LDA predicts that LaBi2O4Br (P4/mmm) (under uniaxial strain of -1.6% in the [100] direction) has a computed direct gap Eg,dir of 1.718 eV.
r²SCAN gives Fe5Ga (C2/m) (+2.4% uniaxial strain along [010]) an atomic volume of 12 Å3/atom.
r²SCAN predicts that Al5P2As2Sb (R3m) (under 3 GPa) has an atomic volume of 22 Å3/atom.
GGA-PBEsol predicts that Zn2SnSiO6 (R3) ((11-20) in-plane biaxial strain of +2.4%) (remark: without LO-TO splitting) has a highest phonon wavenumber at q = 0 (without LO–TO splitting) of 714 cm^-1.
HSE predicts that BaPd2P2 (I4/mmm) has a computed band gap Eg of 0.0 eV.
LDA predicts that WVS3Se (P3m1) has a N(E) within ~0.2 eV of EF of 0.441 states/eV per atom, a spin polarization P close to the Fermi level of -29.25 % and a maximum local spin moment of 0.474 μ_B.
HSE06+BSE gives ordered Sc0.5Al0.5N (Pmc2_1) (under uniaxial strain of +1.5% in the [010] direction) a BSE refractive index at 589 nm of 2.522.
MACE-MPA-0 (machine-learned potential) gives NaLiTe (P4/nmm) a Hill shear modulus of 14.54 GPa, a Young's modulus (Voigt–Reuss–Hill average) of 36.62 GPa, a single-crystal elastic constant C11 of 55.28 GPa, a single-crystal elastic constant C12 of 5.74 GPa, a single-crystal elastic constant C13 of 15.18 GPa and a single-crystal elastic constant C33 of 45.00 GPa.
PBEsol on HSE06 bands+SOC predicts that AlSiS (R-3m) (remark: doubtful) has a c-axis electron mobility at 300 K of 48.52 cm² V⁻¹ s⁻¹ and an electron mobility μ⊥ (perpendicular to the strained plane, T = 300 K) of 48.52 cm² V⁻¹ s⁻¹.
RPA@r2SCAN gives NbP (Cmcm) a formation energy of -0.8 eV atom⁻¹.
HSE gives LaNi2Al3 (P6/mmm) a computed band gap Eg of 0.0 eV.
r2SCAN+D3(BJ) gives CsRbAsBr5 (Imm2) an average ε∞ of 3.328 and a zero-frequency electronic refractive index (directional average) of 1.824.
r²SCAN predicts that ordered Sn0.25Ge0.75O2 (C2/m) has a computed band gap Eg of 2.1 eV.
LDA predicts that Sc2Ru3Sn (P-3m1) has a N(E) within ~0.2 eV of EF of 0.783 states/eV per atom.
r2SCAN+rVV10 predicts that CaFeOSe (P21) has a total magnetic moment per atom of 0.0 μB/atom.
GGA-PBEsol gives CuAg2Pd (I4/mmm) an atomic volume of 15 Å3/atom.
PET-OMAD-S (machine-learned potential) gives LaPt2Sn (R-3m) an atomic volume of 22 Å3/atom.
PET-OMat-S (machine-learned potential) gives CrGa (Cmcm) (remark: doubtful: it relaxed to a cell whose proportions differ from the given one's by over 8%) an atomic volume of 14 Å3/atom. Experimentally, CrGa (R-3m) has a volume of 13.78 Å³/atom (diffraction).
SevenNet-l3i5 (machine-learned potential) predicts that ordered Cd0.5Hg0.5Se (P3m1) has an atomic volume of 30 Å3/atom.
SevenNet-0 (machine-learned potential) gives Cd4Hg2S3TeSe2 (Cm) ((001) in-plane biaxial strain of -2.4%) an atomic volume of 29 Å3/atom.
GAM predicts that Cs2NaTlF6 (Fm-3m) has a static k value of 8.
RS-DDH predicts that CaRhO6Br (P312) has a computed direct gap Eg,dir of 1.904 eV.
LDA (VWN) gives MnRh2Al3 (P4/mmm) ((001) in-plane biaxial strain of +1.5%) a N(E) within ~0.2 eV of EF of 0.469 states/eV per atom, a spin polarization P close to the Fermi level of -22.43 % and a maximum local spin moment of 2.067 μ_B.
LDA gives Ge2TeS2Se (Cm) a computed band gap Eg of 0.2 eV.
vdW-DF3-opt2 predicts that MgNb2O6 (Amm2) (remark: doubtful) has a directionally averaged hole effective mass (harmonic mean) of 2.651 m_0.
PET-OMAD-S (machine-learned potential) predicts that Ta2Hf3VC3 (P3m1) has an atomic volume of 14 Å3/atom.
HLE17 gives Hf3V2CN4 (P3m1) a N(E) within ~0.2 eV of EF of 0.384 states/eV per atom, a spin polarization P close to the Fermi level of 29.38 % and a maximum local spin moment of 1.241 μ_B.
GGA-PBEsol gives TiGe2O6 (P-31m) a single-crystal elastic constant C13 of 150.1 GPa, a single-crystal elastic constant C33 of 329.8 GPa, a single-crystal elastic constant C44 of 167.0 GPa, a Poisson's ratio from the Hill-averaged bulk and shear moduli of 0.254, a longitudinal wave speed cL in a polycrystal of 8.688 km s⁻¹ and a polycrystalline transverse sound velocity of 4.991 km s⁻¹.
SOGGA predicts that Ga2Al3P2Sb3 (R3m) (at 1.5 GPa) has a computed direct gap Eg,dir of 0.349 eV.
GGA-PBEsol predicts that LaCuP (I4_1md) has a formation energy of -1.0 eV atom⁻¹.
r²SCAN predicts that Ti5Cu (Cmmm) (lattice fixed to that of V5Cu) has a mean NN distance of 2.531 angstrom and a Ti-site bond distance averaged over the first neighbor shell of 2.693 angstrom.
MACE-MPA-0 (machine-learned potential) predicts that SnSe2 (Pa-3) (remark: without LO-TO splitting) has a highest phonon wavenumber at q = 0 (without LO–TO splitting) of 237 cm^-1.